compound  space group  case  method  remark  result  expt.
Mo3WZr2  R-3m, No. 166  -  DFT (r2SCAN)  -  formation energy -0.13 eV/atom  -
Mo2RuSe4  P-1, No. 2  -  DFT (r2SCAN)  -  mass density 6.64 g cm⁻³; signed distance to the hull of all other phases (positive above) -35 meV atom⁻¹; atomisation energy per atom 4.63 eV/atom  -
PtRu2Mn6  I4/mmm, No. 139  -  DFT (r2SCAN)  -  mass density 9.51 g cm⁻³; atomisation energy per atom 4.44 eV/atom; density of states at the Fermi level 0.65 per eV per atom  -
In9Co2Cs  P6/mmm, No. 191  -  DFT (r2SCAN)  -  elastic shear modulus 35.5 GPa; modulus of elasticity 88 GPa  -
B4P2O11  C2, No. 5  -  DFT (r2SCAN)  -  volume 14.9 Å³ per atom  -
MgAl2S4  I-4  -  an optimally tuned hybrid  -  calculated band gap 5.49 eV  MgAl2S4 (Pnma): optical gap 4.33 eV (at 13 K, by optical absorption, on a single crystal)
TaNF  I4/mmm  -  DFT (r2SCAN)  -  formation energy -2.08 eV/atom  -
Ho2Nb2Ru7Ge6  Fmmm  no spin  DFT (PBE)  -  mass density 10.00 g cm⁻³; density of states at the Fermi level 0.56 per eV per atom  -
Fe5Sc3O12  Ia-3d  -  r2SCAN+U  the magnetic order is undecided  largest site-resolved magnetic moment 3.95 Bohr magnetons; saturation magnetic polarisation Js 0.27 T; energy of the lowest non-ferromagnetic order relative to the ferromagnetic state -193.3 meV per magnetic atom  -
NaCuO2 (sodium cuprate(III))  C2/m, No. 12  -  hybrid DFT (HSE06)  -  calculated band gap 2.52 eV  -
Ba3BiAs  Pnma  -  hybrid DFT (HSE06)  -  calculated band gap 1.15 eV  -
Ni2Pb2F15  P1, No. 1  -  DFT (r2SCAN)  -  calculated band gap 0.43 eV  -